Calculated properties

r2SCAN+D3(BJ) gives α-tin monoxide a volume of 17.2 Å³ per atom. Measurements on SnO (P4/nmm) find a volume of 18.13 Å³/atom (296 K, diffraction).
MACE-MPA-0 (machine-learned potential) predicts that Cs2Ag8Te3Se3 (space group Pmm2) (remark: without LO-TO splitting) has a highest zone-center phonon of 143 cm⁻¹.
GGA-PBE predicts that the Fe-Ir-In compound FeIr2In7 (space group Fmm2, #42) has a largest spin moment on one atom of 2.320 μB.
SevenNet-0 (machine-learned potential) gives Bi4AsO4I (space group C2/m) (remark: without LO-TO splitting) a highest zone-center phonon of 384 cm⁻¹.
r²SCAN predicts that Mo2CB (space group R-3m, #166) has a calculated band gap of 0.00 eV. As measured, MoC0.5B0.5 (alloy, orthorhombic, Cmcm) has a band gap of 0 eV (a metal, no gap).
GGA-PBE predicts that the copper cadmium gallium sulfide CuCd2GaS4 (space group I-42m, #121) (biaxially strained by -1.2% in the (100) plane) has a lowest optical phonon at the zone centre (negative if imaginary) of 62.00 cm⁻¹.
GGA-PBE gives thallium(I) fluoride (TlF) (space group F-43m, #216) (remark: doubtful) a hole mass (harmonic mean over directions) of 1.798 m_e.
GGA-PBEsol gives ordered Sn0.25Si0.75C (space group Amm2, #38) (under uniaxial strain of -1.6% in the [100] direction) a volume of 11.5 Å³ per atom.
GGA-PBE predicts that the V-Pd compound VPd3 (space group I4/mmm, #139) has a magnetic moment of 0.24 μB per atom.
HSE06 predicts that the vanadium tin selenide VSnSe4 (space group P-3m1, #164) (under uniaxial strain of +1.5% in the [11-20] direction) has a calculated band gap of 0.00 eV.
r²SCAN gives rock-salt lithium chloride (space group Fm-3m, #225) a melting point of 801.7 K. When it is measured, the melting point is 883 K (α).
SevenNet-0+D3(BJ) (machine-learned potential) gives ScGaAlInO6 (space group R3, #146) (under uniaxial strain of +1.5% in the [0001] direction) (remark: without LO-TO splitting) a highest zone-center phonon of 653 cm⁻¹.